First-principles data

Within GLLB-SC, GaAl3O6 [Cm, #8] (+1.6% [001] uniaxial strain) is found to have an orientationally averaged effective hole mass (harmonic average) of 3.599 m_e.
α-chromia (-0.75% [0001] uniaxial strain) was studied in DFT (LDA), where its largest local magnetic moment (spin contribution) equals 2.694 μB. In the lab, unstrained Cr2O3 (R-3c) shows an ordered moment of 2.8 μB (for Cr, 4.2 K).
W2Mo2S3Se5 [Pm] was studied in optB88-vdW (remark: doubtful: it includes the strain energy of another functional's geometry), where its heat of formation equals -0.8 eV per atom.
HfZrW2Mo2 [Imm2, #44] was studied in vdW-DF-C09, where its mean atomic volume equals 18 Å3/atom.
cadmium chloride [P-4m2, #115] was studied in PBE+D3(BJ), where its softest optical mode frequency at q = 0 (negative if unstable) equals 48.19 cm^-1, its mean clamped-ion dielectric constant equals 3.195, its n_∞ (orientational average) equals 1.788 and its birefringence (n_e − n_o) equals -0.065. As measured, CdCl2 (R-3m) has a refractive index of 1.85 (at 589 nm, middle principal value).
Within MACE-MPA-0 (machine-learned potential), Cd4SSeTe2 [P3m1, #156] (remark: without LO-TO splitting) is found to have a highest optical phonon frequency at Γ of 243 cm^-1.
Within DFT-PBEsol, In2GaAs3 [P3m1, #156] ((0001) in-plane biaxial strain of +4.5%) is found to have a (0001) out-of-plane strain of -2.467 %.
A sheet of TiZr2S6 (uniaxially strained in-plane by -2.4%, normal to a shortest lattice vector) was studied in DFT-PBE, where its E_vac − E_VBM equals 6.0 eV.
YTi2Si2 [P-3m1, #164] was studied in DFT-PBEsol, where its mean atomic volume equals 20 Å3/atom.
gamma-TiFeH2 [Cmmm, #65] (initial space group Cmmm) was studied in DFT-PBE, where its mean atomic volume equals 7 Å3/atom. In the lab, TiFeH2 (P2/m) shows a volume of 7.78 Å³/atom (diffraction).
SnPtS2Se2 [Imm2, #44] was studied in DFT-PBE, where its heat of formation equals -0.4 eV per atom.
LiAlTaP3 [Ama2, #40] was studied in DFT-PBEsol, where its a equals 5.019 angstrom, its unit-cell parameter b equals 7.125 angstrom, its c-axis length equals 12.96 angstrom, its ρ equals 4.411 g/cm^3 and its average nearest-neighbour interatomic distance equals 2.386 angstrom.
Within GLLB-SC, a sheet of CdPb3O4 (+2.4% in-plane biaxial strain) is found to have a theoretical electronic band gap of 3.2 eV.
Within DFT-PBEsol, In4P3As [Cm] is found to have a softest optical mode frequency at q = 0 (negative if unstable) of 46.88 cm^-1.
NaCl-type lanthanum phosphide was studied in DFT-PBE, where its ρ equals 5.098 g/cm^3, its average nearest-neighbour interatomic distance equals 3.025 angstrom, its a equals 6.049 angstrom and its mean bond length between the P site and its 6 nearest neighbours equals 3.025 angstrom. In the lab, it shows a density of 5.22 g/cm³ and a = 6.025 Å (NaCl type).
Pb2SSe [P4/mmm, #123] (+3% [001] uniaxial strain) was studied in WC, where its theoretical minimum vertical band gap equals 0.243 eV. When unstrained PbS0.5Se0.5 (alloy, Fm-3m) is measured, the band gap is 0.33 eV (300 K).
A15 V3Au was studied in SevenNet-0 (machine-learned potential), where its mean atomic volume equals 15 Å3/atom. In the lab, V3Au (Pm-3m) shows a volume of 15.57 Å³/atom (diffraction).
Within GFN1-xTB (tight binding), carbon [Fd-3m, #227] ((110) biaxial strain, ε_∥ = +3%, ε_⊥ = 0) is found to have an E(ε) − E(0) of 41.75 meV/atom and an average in-plane stress (tensile positive) of 37.66 GPa.
Within DFT-PBEsol, rock-salt zirconium nitride is found to have a ρ of 7.450 g/cm^3 and an a of 4.544 angstrom. Measurements on ZrN (Fm-3m) find a density of 7.09 g/cm³ (cubic, 298 K) and a = 4.576 Å (cubic, combustion-synthesized powder).
Sn2SeTe [P4/mmm, #123] (at the lattice parameters of Ge2SeTe) was studied in HSEsol, where its theoretical electronic band gap equals 0.0 eV.
phosphorus pentaselenide [Fdd2, #43] was studied in MACE-MPA-0 (machine-learned potential) (remark: without LO-TO splitting), where its highest optical phonon frequency at Γ equals 498 cm^-1.
yttrium orthosilicate [Cmcm, #63] was studied in MACE-MPA-0 (machine-learned potential), where its heat of formation equals -3.2 eV per atom. Measurements on Y2SiO5 (C2/c) find a formation enthalpy of -2868 kJ/mol (high-temperature drop solution calorimetry).
LaYNb2O8 [C2, #5] (sheared by +3.38% between the [001] and [010] axes) was studied in optB88-vdW, where its theoretical minimum vertical band gap equals 3.715 eV.
Nb3AsP2 [Cm] (Cm order with 42% unlike pairs) was studied in DFT-PBEsol, where its a equals 11.88 angstrom, its unit-cell parameter b equals 3.356 angstrom, its c-axis length equals 10.09 angstrom, its ρ equals 7.162 g/cm^3, its average nearest-neighbour interatomic distance equals 2.529 angstrom and its angle between the a and c axes of the conventional cell equals 106.5 deg.
Within DFT (LDA), GaIn2N3 [Cmcm, #63] (remark: doubtful: it includes the strain energy of another functional's geometry) is found to have a heat of formation of -0.2 eV per atom.
Within DFT-PBEsol, half-Heusler lithium zinc phosphide (+2.25% [110] uniaxial strain) is found to have an electron effective mass of 0.32 m_e.
Within PET-OMat-S (machine-learned potential), NiCu2 [Fm-3m, #225] is found to have a mean atomic volume of 14 Å3/atom.
LuScSi2O7 [C2, #5] ((100) in-plane biaxial strain of +2.4%) was studied in MACE-MPA-0 (machine-learned potential), where its mean atomic volume equals 13 Å3/atom.
YMn3Fe4O12 [Immm, #71] was studied in PBE+U, where its a equals 7.510 angstrom, its unit-cell parameter b equals 7.518 angstrom and its c-axis length equals 7.531 angstrom.
Within DFT-r2SCAN, Ruddlesden-Popper Ba2ZrO4 [I4/mmm] is found to have a theoretical electronic band gap of 3.6 eV.
Ge2As2Te5 [P-3m1, #164] ((0001) in-plane biaxial strain of -1.2%) was studied in rVV10, where its softest optical mode frequency at q = 0 (negative if unstable) equals -66.74 cm^-1.
Within rev-vdW-DF2, TiReTe4 [P-6m2, #187] (external pressure of 1.5 GPa) is found to have a density of states within about 0.2 eV of the Fermi energy of 0.749 states/eV per atom.